DFT results

According to LDA, tetragonal SbSO (space group I4/mmm) (at 4 GPa) has a DOS near EF (about ±0.2 eV) of 0.116 states/eV per atom.
According to r2SCAN, trigonal Nb2RhCu3Al2 (space group P3m1) (on the lattice of Hf2RhCu3Al2) has a DOS near EF (about ±0.2 eV) of 0.461 states/eV per atom.
According to r2SCAN, rhombohedral Ti2Mg5 (space group R-3m) (on the lattice of Ti2Al5) has a DOS near EF (about ±0.2 eV) of 0.489 states/eV per atom.
According to r2SCAN, rhombohedral Y2CoPd3 (space group R-3m) has a DOS near EF (about ±0.2 eV) of 0.521 states/eV per atom, a degree of spin polarisation around EF of -26.09 % and a maximum site-projected spin moment of 1.794 μB.
At the r²SCAN+rVV10 level, monoclinic TiH4 (space group C2/c) (at 2 GPa) shows a DOS near EF (about ±0.2 eV) of 0.069 states/eV per atom.
According to r²SCAN+D3(BJ), VTiNbS6 (space group R3) (on the lattice of VHfNbS6) has a DOS near EF (about ±0.2 eV) of 0.399 states/eV per atom, a degree of spin polarisation around EF of 90.63 % and a maximum site-projected spin moment of 1.500 μB.
According to SCAN, tetragonal NbIr (space group P4/mmm) has a DOS near EF (about ±0.2 eV) of 0.756 states/eV per atom and an avg. Fermi velocity vF of 6.468 10⁵ m/s.
According to HISS, orthorhombic Hf2ZrVN4 (space group Pmmm) (at 3 GPa) has a DOS near EF (about ±0.2 eV) of 0.200 states/eV per atom, a degree of spin polarisation around EF of 3.20 % and a maximum site-projected spin moment of 2.224 μB.
When unstrained TaCo2Al (Fm-3m) is measured, the ordered moment is 0.75 μB (for Co). At the PBEsol level, Heusler TaCo2Al (-2% biaxial strain in the (110) plane) shows a DOS near EF (about ±0.2 eV) of 0.551 states/eV per atom, an avg. Fermi velocity vF of 2.619 10⁵ m/s, a degree of spin polarisation around EF of 3.72 %, a maximum site-projected spin moment of 0.917 μB, a magnetocrystalline anisotropy energy (positive for an easy axis) of 0.049 meV per atom and a MAE per unit volume (positive for easy-axis anisotropy) of 0.636 MJ/m³.
At the HSE06 level, δ-TaN (space group Fm-3m) (at 5 GPa) shows a DOS near EF (about ±0.2 eV) of 0.306 states/eV per atom and an avg. Fermi velocity vF of 12.22 10⁵ m/s.
At the N12 level, PbCuO2 (space group Cmmm) shows a DOS near EF (about ±0.2 eV) of 0.402 states/eV per atom.
At the r2SCAN level, ZrIrCuIn (space group F-43m) shows a DOS near EF (about ±0.2 eV) of 0.661 states/eV per atom, an avg. Fermi velocity vF of 3.954 10⁵ m/s, a Hill shear modulus of 43.51 GPa, a Hill-averaged Young's modulus of 120.0 GPa, an elastic tensor component C11 of 192.8 GPa and an elastic tensor component C12 of 152.1 GPa.